crystal & space group & system & lab value & theory & K0 [GPa] \\
\hline
CaIrO3 (calcium iridate) & Pnma, #62 & - & bulk modulus = 198 GPa (single crystal, single-crystal compression to 8 GPa) & r2SCAN meta-GGA & 194 \\
TaWB2 & Amm2 & - & Ta0.5W0.5B (alloy, Cmcm): bulk modulus = 337 GPa (radial X-ray diffraction in a diamond-anvil cell) & r2SCAN meta-GGA & 330 \\
Sr2ZnSn3 & P63/mmc, #194 & - & - & r2SCAN meta-GGA & 41 \\
rocksalt dysprosium phosphide & - & - & - & r2SCAN meta-GGA & 92 \\
Cu2InAlSeS3 & P1 & - & - & r2SCAN meta-GGA & 76 \\
CaC5H2O4N2·H2O & P21/c, #14 & - & - & r2SCAN meta-GGA & 41 \\
Ti2Si & I4/mcm, #140 & - & - & r2SCAN meta-GGA & 149 \\
Ti6GeN & R-3m, #166 & - & - & r2SCAN meta-GGA & 148 \\
GdZnSn & P63/mmc, #194 & - & - & r2SCAN meta-GGA & 69 \\
Ca4P2O & I4/mmm & - & - & r2SCAN+rVV10 & 68 \\
6H-Ba3Cr2MoO9 & - & - & - & r2SCAN+U & 140 \\
V4Mn3Os & Pmmm, #47 & spin polarisation off & - & r2SCAN meta-GGA & 274 \\
Y2Te3 & Fddd & - & - & r2SCAN meta-GGA & 33 \\
NaCuS2 & Pnnm, #58 & - & - & r2SCAN meta-GGA & 37 \\
SrAl4O7 (strontium dialuminate) & C2/c, #15 & - & - & r2SCAN meta-GGA & 114 \\
ThNi2Al & Pmma, #51 & - & - & r2SCAN meta-GGA & 108 \\